First-principles data

SrBi2O4 (space group C2/m); r²SCAN+U; magnetization M: 0.00 Bohr magnetons per atom
plumbic oxide (space group P2/m, monoclinic); r2SCAN; formation enthalpy: -0.88 eV per atom; vs experiment: PbO2 (tetragonal, P42/mnm): formation enthalpy = -276.6 kJ/mol, or -0.9556 eV/atom (293 K)
Nb2Sn2O7 (space group Pbcn, orthorhombic); HSE06; magnetization M: 0.00 Bohr magnetons per atom
Ba2Sc8Ir5Cu3 (space group P4/nmm); r2SCAN; magnetization M: 0.00 Bohr magnetons per atom
Mg15Y (space group P3m1, trigonal); r2SCAN; magnetization M: 0.00 Bohr magnetons per atom
Sb7P(10-14) surface (space group R3m, rhombohedral); r²SCAN+D4; surface energy: 0.32 J/m2
Be2CdMgTe4 (space group Pc, monoclinic); HSE06; theoretical min. direct gap: 2.84 eV
Ir3K2Ge2As (space group Cmcm, orthorhombic); r2SCAN; theoretical band gap Eg: 0.00 eV
Sr2Si3O8(102) surface (space group P2_1/c, monoclinic); r2SCAN; valence band maximum below the vacuum level: 4.15 eV
LaNi2As2 (space group Pnma), (100) surface, no spin; r2SCAN; vacuum work function: 2.83 eV
Cd8Hg22AgGdS32 (space group P-42m, tetragonal); r²SCAN+rVV10 (remark: the magnetic order is undecided); magnetization M: 0.11 Bohr magnetons per atom
rock-salt HoTe (space group Fm-3m); r²SCAN+rVV10; average volume per atom: 28.1 A^3/atom; vs experiment: volume = 27.67 Å³/atom (diffraction)
VZr2CrN4 (space group Imma, orthorhombic); r2SCAN; theoretical band gap Eg: 0.00 eV
MoZr4Ge3(110) surface (space group I4/mcm, tetragonal); r2SCAN; surface energy: 1.91 J/m2
Sc3Se4(201) surface (space group Cmmm, orthorhombic); r2SCAN; vacuum work function: 3.82 eV
Co5Si (space group P63/mmc); r2SCAN; average volume per atom: 10.6 A^3/atom